1. Y$_2$Te in I4/mmm, wavelength: 633, thickness: 10: PBEsol yellowness b* 14.1, chroma C* 14, share of sunlight that a flat surface absorbs 45 %, transmittance of daylight through a film 10 nm thick 36 %, width of the hyperbolic range of photon energy 0.00 eV, contrast of the reflectance between polarisations at 633 nm 1 points
2. ScOsB2 in Pnma: r²SCAN, with independent particles film's extinction coefficient k at 365 nm 2.23, film's refractive index n at 365 nm 3.13
3. Mn$_3$Pd$_7$ in Cmmm: r²SCAN+rVV10 volume 15 Å³ per atom
4. Sr$_4$SnN$_4$ in P$\bar{1}$, (110) face: r2SCAN (remark: perhaps lowered by a distortion) surface energy 0.8 J/m²
5. ZrMoN$_2$ in P6$_3$/mmc, temperature: 300: HSE06 (remark: without scattering by electrons; metallic, and in good metals electrons carry most of the heat; the lattice part leaves out scattering by electrons, so may be too high) lattice thermal conductivity in its best direction at 300 K by the Boltzmann equation in HSE06 46.57 W/(m K), mean lattice thermal conductivity with one isotope of each element at 300 K by the Boltzmann equation in HSE06 46.92 W/(m K), lattice thermal conductivity along a at 300 K by the Boltzmann equation in HSE06 46.57 W/(m K), lattice thermal conductivity along b at 300 K by the Boltzmann equation in HSE06 46.57 W/(m K), lattice thermal conductivity along c at 300 K by the Boltzmann equation in HSE06 15.20 W/(m K)
6. BaOsSi in P4/nmm: r2SCAN shear modulus 17 GPa, Young's modulus 42 GPa
7. Pb$_2$Ti$_3$O$_8$ in C2/m: Meep, on r²SCAN with the gap of HSE06 wire-grid extinction ratio at 193 nm 35.2 dB, wire-grid transmittance at 193 nm 28 %
8. SrLa$_2$Se$_4$ in I$\bar{4}$2d: DD-RSH-CAM with spin-orbit coupling theoretical excess of the least direct gap over the band gap by DD-RSH-CAM 0.00 eV
9. ScTaRu$_2$ in Fm$\bar{3}$m, (331) face: r2SCAN surface energy 2.7 J/m²
10. TaZnAl in Amm2: r2SCAN net magnetic moment 0.0 μB per atom
11. Y$_2$BeO$_4$ in Pnma: DD-r²SCANH with spin-orbit coupling theoretical band gap 7.1 eV
12. Y$_5$SbTe$_4$ in I4/m: r²SCAN+rVV10 net magnetic moment 0.0 μB per atom
13. LaPd2Ga3 in P6/mmm: linear response in r²SCAN electron-phonon coupling λ in r2SCAN, with any correction for spin-orbit coupling 0.53
14. scheelite-type YAsO4 in I41/a: r²SCAN+rVV10 volume 12 Å³ per atom [expt.: YAsO4 (I41/amd): volume 12.40 Å³/atom (diffraction)]
15. Sc7Al3 in Immm: r2SCAN formation energy -0.3 eV per atom
16. Sr$_3$Ag$_2$O$_5$ in I$\bar{4}$m2: HSE06 density 5.58 g/cm³, energy above competing phases 125 meV/atom
17. Hf$_4$CN in Imma: r2SCAN density 12.91 g/cm³, energy above competing phases 52 meV/atom, cohesive energy 7.34 eV/atom, states at Fermi level 0.61 per eV per atom
18. AlAsO$_3$ in Pnma: PBE0 net magnetic moment 0.0 μB per atom
19. HgCd4Te5 in I-4: HSE06 theoretical least direct gap 1.17 eV, density 6.05 g/cm³, energy above competing phases 3 meV/atom [expt.: HgCd4Te5 (alloy, F-43m): band gap 1.05 eV (300 K, optical transmission)]
20. α-Zn$_2$V$_2$O$_7$: r²SCAN+rVV10 theoretical band gap 2.7 eV
21. MoSi2-type OsAl$_2$: r2SCAN theoretical Kane energy of the transition across the least direct gap 0.24 eV
22. MnSn$_2$O$_6$ in Pbcn, temperature: 300: Boltzmann equation in r²SCAN+U (remark: without scattering by spins) mean lattice thermal conductivity at 300 K by the Boltzmann equation in r2SCAN+U 16.99 W/(m K), lattice thermal conductivity in r2SCAN+U at 300 K in the worst direction 15.29 W/(m K), ratio of the lattice thermal conductivity in r2SCAN+U at 300 K in the best direction to that in the worst 1.24
23. SnSiO$_3$ in R$\bar{3}$: r²SCAN's bands fitted to HSE06's (with spin-orbit coupling) band gap of the bands used, in HSE06 with spin-orbit coupling 2.01 eV
24. Hf2CuGe2 in P4/mbm, (210) surface: r2SCAN surface energy 1.5 J/m²
25. wurtsalt ZnZrN$_2$: r²SCAN+rVV10 bulk modulus 197 GPa
26. CdZrN$_2$ in P3m1: r2SCAN lattice thermal conductivity along a at 300 K by the Boltzmann equation in r2SCAN 7.75 W/(m K), lattice thermal conductivity along b at 300 K by the Boltzmann equation in r2SCAN 7.75 W/(m K), lattice thermal conductivity along c at 300 K by the Boltzmann equation in r2SCAN 5.31 W/(m K), free path beyond which half of the heat is carried at 300 K by the Boltzmann equation in r2SCAN 15.6 nm, mean lattice thermal conductivity with one isotope of each element at 300 K by the Boltzmann equation in r2SCAN 7.05 W/(m K), share of the heat-carrying phonons' scattering that is by four-phonon collisions at 300 K by the Boltzmann equation in r2SCAN 10.8 %
27. Zn$_5$Se$_4$S in Imm2: Boltzmann equation in r²SCAN+rVV10 share of the lattice thermal conductivity that is tunnelling between modes at 300 K by the Boltzmann equation in r2SCAN 1.55 %, ratio of the lattice thermal conductivity in r2SCAN with dispersion forces at 300 K in the best direction to that in the worst 1.17, lattice thermal conductivity in r2SCAN with dispersion forces at 300 K in the worst direction 13.59 W/(m K), mean width of the phonons, as a share of their frequency, in r2SCAN with dispersion forces at 300 K 1.2 %, mean lattice thermal conductivity at 300 K by the Boltzmann equation in r2SCAN 14.78 W/(m K)
28. Ba8ZrNb19O36 in P4/mmm: r2SCAN redness a* less yellowness b* -16
29. MnInAlS$_4$ in Pnma: harmonic phonons (r²SCAN, with PBEsol+U's Born charges) lowest optical phonon at Γ (negative if imaginary) by r2SCAN 51 cm⁻¹, highest phonon at Γ without the LO shift by r2SCAN 488 cm⁻¹, lowest phonon among the waves that double the cell (negative if imaginary) by r2SCAN 32 cm⁻¹, most imaginary phonon (negative, or 0 if there is none) by r2SCAN 0 cm⁻¹, top of the phonon spectrum by r2SCAN 511 cm⁻¹, mean phonon frequency by r2SCAN 220 cm⁻¹
30. La4Ir in I41/amd: r²SCAN, from the optical spectrum plasma energy of the free electrons 3.03 eV
31. Y2AuGe in Amm2: r2SCAN volume 24 Å³ per atom
32. CdSbP in C2: strained cells' levels (r²SCAN, without spin-orbit coupling) holes' deformation potential 1.4 eV